[r²SCAN+U] Cs2CoAl2O5 [R-3m]: net magnetic moment μ = 0.0 μ_B/atom
[r²SCAN] Dy2S3 [R32] (remark: 4f levels left out): theoretical energy band gap = 2.2 eV [experimental value: Dy2S3 (phase not stated): band gap 2.85 eV]
[r²SCAN+rVV10] BeCs2Te2 [Ibam]: E_form = -1.0 eV atom⁻¹
[a Pourbaix diagram (r²SCAN, with tabulated energies of ions and oxides)] F7IPb4 [Cmcm]: highest proportion of atoms, excluding oxygen and hydrogen, that pass into solution or the gas phase between pH 5 and 9 and between 0.6 and 1 V = 100 %, volume of O-bearing solid decomposition products relative to the original material where it is least stable (pH 5 to 9, 0.6 to 1 V) = 0.0, largest thermodynamic driving force for aqueous decomposition ΔG_pbx from 0.6 to 1 V at pH 5 to 9 = 0.16 eV atom⁻¹, maximum log₁₀ solubility (mol/kg) for pH 5–9 and potentials from 0.6 to 1 V = -0.30
[r²SCAN+rVV10] Mn6As2Se3 [R3m]: mean atomic volume = 21 Å3/atom
[r²SCAN] Ba2H6Pt [Cmce]: ρ_calc = 5.47 g/cc, energy relative to competing phases = 73 meV atom⁻¹, cohesive energy = 3.24 eV atom⁻¹
[r²SCAN+U] AgF3Mn [Fddd] (remark: the magnetic order is undecided): net magnetic moment μ = 1.0 μ_B/atom
[r²SCAN] CrCsH8N2O8 [I-42m] (remark: the magnetic order is undecided): max. atomic moment = 1.06 μ_B, μ_0M_s = 0.06 T, energy gain of the FM state over the most stable alternative spin configuration = 0.0 meV per magnetic atom
[r²SCAN] AsSiV [P4/nmm]: E_form = -0.5 eV atom⁻¹
[HSE] T′-CuNd2O4 (remark: 4f levels left out): theoretical energy band gap = 2.3 eV
[r²SCAN+U] F30MgV4Zr5 [R-3] (remark: the magnetic order is undecided): max. atomic moment = 2.26 μ_B, μ_0M_s = 0.00 T, energy gain of the FM state over the most stable alternative spin configuration = -2 meV per magnetic atom
[GGA-PBE] CMgMn3 [Pm-3m]: ρ_calc = 5.53 g/cc, energy relative to competing phases = 100 meV atom⁻¹, cohesive energy = 4.18 eV atom⁻¹, DOS at EF = 0.49 per eV per atom